Calculated properties

- PtPdTe2S2, free-standing 2D crystal: PBEsol lattice parameter along the a axis 5.589 Å, b 5.737 Å, avg. NN distance rNN 2.353 Å, thickness d from the bottommost to the topmost atom 2.173 Å, average distance from Te to its 3 nearest neighbors 2.627 Å
- intermetallic Zr2Fe [I4/mcm, #140], Cu-for-Fe substitution (Cu_Fe), sublattice concentration 1/8: r2SCAN lattice parameter along the a axis 6.276 Å, unit-cell parameter c 5.694 Å, avg. dopant–NN distance (10 neighbors) 2.780 Å, volume change per atom 0.633 %
- SnSiGe2 (110) [I-42d, #122], H-terminated 4.2 Å slab: PBEsol (remark: doubtful: it includes the strain energy of another functional's geometry) γ (relative to bulk and molecular H2) 0.333 J m-2
- CsInTe3 [P21/c]: PET-OMat-S (machine-learned potential) volume 46 A^3/atom
- Hf3SSe5 [P3m1, #156], neutral S vacancy (V_S), 63 atoms/cell: r2SCAN+rVV10 (remark: doubtful) net magnetic moment of the simulation cell (spin only) 0.005 Bohr magnetons
- platinum nickel silicide PtNiSi [P3m1, #156]: r2SCAN+rVV10 (remark: doubtful: it includes the strain energy of another functional's geometry) formation enthalpy -0.5 eV atom⁻¹
- intermetallic Ti2PtAu [P4/mmm, #123]: PBEsol formation enthalpy -0.7 eV atom⁻¹
- zinc-blende aluminum antimonide: PBE (remark: doubtful) direction-averaged optical dielectric constant 12.07, direction-averaged n(0) 3.474; vs experiment: electronic permittivity 10.24, refractive index 3.2 (cubic, at 5000 nm)
- intermetallic Ga3Sn [Cm, #8]: PET-OMat-S (machine-learned potential) incompressibility 42 GPa
- SnSb2Te4, Ti-for-Sb substitution (Ti_Sb) in a sheet, sublattice concentration 1/8: r2SCAN (remark: doubtful: the run may have ended in a false, metastable or unconverged electronic or spin state) VBM depth below vacuum 4.4 eV
- rhodium silicide Rh3Si2 [P-3m1, #164], (0001) surface, 20.2 Å thick film: revPBE electron work function 4.4 eV
- intermetallic W3Mo2 [Fmmm, #69], Nb-for-W substitution (Nb_W) (next to 2 Mo and 6 W), 16.7% Nb-doped: AM05 density of states within about 0.4 eV of the Fermi energy 0.523 states/eV per atom
- tungsten molybdenum sulfide WMo2S6 [Cm, #8], free-standing 2D crystal, 2-layer slab: HSE06 (remark: doubtful) VBM depth below vacuum 5.8 eV
- Ba2SrCaTi4O12 [I4/mmm]: LDA formation enthalpy -3.5 eV atom⁻¹
- Al2GaNAs2 [Imm2, #44]: PBE formation enthalpy -0.4 eV atom⁻¹
- RuRhAl2 [P4/mmm]: PBEsol (remark: doubtful: the average over energy may be far from the value at the Fermi level itself, and can even change the other way) density of states within about 0.4 eV of the Fermi energy 0.494 states/eV per atom
- Zn5Cd5S2Te8 [P1, #1], neutral Zn vacancy (V_Zn) (site 5 of 5), 40 atoms per supercell, pure elements as reference: PET-OMAD-S (machine-learned potential) energy of formation 1.9 eV
- β-silicon nitride: HSE06@PBE computed smallest direct gap 6.032 eV; vs experiment: Si3N4 (c (cubic), Fd-3m): band gap 4.8 eV
- rock-salt LiCl [Fm-3m], (001) surface, 7.6 Å film: revTPSS CBM depth below vacuum 0.9 eV
- NiAl [P213], (001) surface, 9.3 Å film: PW91 density of states within about 0.2 eV of the Fermi energy 0.368 states/eV per atom
- titanium tungsten silicide TiWSi4 [F222, #22], (110) surface, 8.0 Å thick film: LDA avg. NN distance rNN 2.464 Å, film thickness (nucleus to nucleus) 7.264 Å, minimum distance between any two atoms 2.422 Å
- Mo3Se2S4, sheet: PBE CBM depth below vacuum 4.1 eV
- ZnTi4SiC2 [P-6m2, #187]: RPBE density of states within about 0.4 eV of the Fermi energy 0.502 states/eV per atom
- BaSrZrTiO6 [Pmmm]: rigid-ion Morse (force field) volume 13 A^3/atom